compound & symmetry & system & functional & remark & result & observed \\
\hline
BaAg$_4$Te$_3$ & Cmcm, No. 63 & wavelength: 850, thickness: 1500, diameter: 30, bias: 3, gap: HSE06, bands: hse06, electron mobility: 250, hole mobility: 35 & a device simulation on DFT inputs & with an input set by hand & μ$_e$ in the photodiode 250.0 cm2/V·s; photodiode hole mobility μ$_h$ 35.0 cm2/V·s & - \\
Y$_5$BeS$_4$ & I4/m, No. 87 & - & r2SCAN & - & magnetic moment per atom 0.00 μB per atom & - \\
Al2Se3 & Cc & - & r²SCAN+rVV10 & - & formation energy per atom -0.99 eV atom⁻¹ & formation enthalpy -569 kJ/mol, or -1.18 eV/atom (298 K, thermochemical tables) \\
Ag$_2$BeSnSe$_4$ & I$\bar{4}$, No. 82 & - & r²SCAN+rVV10 & - & mass per unit volume 5.68 g/cm³; signed distance to the hull of all other phases (positive above) 15 meV atom⁻¹; cohesive energy per atom 3.50 eV atom⁻¹ & - \\
K2NaInF6 & Fm-3m & - & r2SCAN & - & formation energy per atom -3.00 eV atom⁻¹ & - \\
Co$_5$Ga & C2/m, No. 12 & - & phonons alone in PBEsol, with the spins held in order, at 300 K & - & mean free path of conduction electrons at room temperature limited by lattice vibrations alone 24.5 nm; ρ$_{ph}$(300 K) 6.55 μΩ-cm & - \\
CaCd$_3$Se$_4$ & I$\bar{4}$2m, No. 121 & (102) surface plane & r²SCAN+rVV10 & - & ionization potential (IP) 5.90 eV & - \\
Au$_2$Cd$_3$In & P3m1, No. 156 & start: r²SCAN & G₀W₀@r²SCAN & - & inelastic lifetime τ of 2 eV electrons in the G0W0 approximation 13.6 fs; electron IMFP at 2 eV (G0W0) 14.8 nm; G0W0 quasiparticle lifetime of holes 2 eV below the Fermi level 9.8 fs; G0W0 hole inelastic mean free path at 2 eV 9.5 nm; electron IMFP at 5 eV (G0W0) 2.6 nm & - \\
MgZn$_2$Se$_3$ & Cc, No. 9 & - & r2SCAN & - & formation energy per atom -1.05 eV atom⁻¹ & - \\
ZrRhCu & Cmcm, No. 63 & wavelength: 633, thickness: 10 & PBEsol & - & minimum plasma energy over polarizations 3.71 eV; intermediate principal plasma energy normalized to the largest 0.99; reflectance (633 nm) 55 %; plasmonic quality factor −ε$_1$/ε$_2$ at 633 nm 0.00; CIE 1976 lightness (L*) 78; color coordinate a* 1 & - \\
Mn13Fe11O32 & P-1 & - & r²SCAN+U with the gap of HSE06, with independent particles & - & extinction coefficient κ of the film at a wavelength of 248 nm 0.92; 248 nm refractive index (RI) of the film 2.22 & - \\
ordered Mg$_{0.2}$Zn$_{0.8}$O & Cm, No. 8 & - & HSE06 & - & magnetic moment per atom 0.00 μB per atom & - \\
Al2SbAs & I-42d & - & HSEsol & - & formation energy per atom -0.42 eV atom⁻¹ & - \\
MgNiO$_2$ & P4/mmm, No. 123 & - & HSE06 & - & HSE06 maximum zone-center phonon frequency without the non-analytical term correction 525 cm^-1; maximum IR mode intensity calculated with HSE06 1476 km/mol per formula unit; volume-normalized sum of all IR mode intensities calculated with HSE06 63.30 km/mol per Å³; strongest IR line intensity normalized to the sum of all IR intensities, calculated with HSE06 64 %; frequency ω of the mode with the highest IR intensity at the HSE06 level 394 cm^-1 & - \\
Sc2SbTe & P-6m2 & - & r²SCAN, from the Fermi surface & - & ⟨ħω_p⟩ 3.23 eV & - \\
K$_2$Cd$_3$GeAs$_4$ & P$\bar{3}$m1, No. 164 & - & r2SCAN & - & calculated electronic band gap 0.00 eV & - \\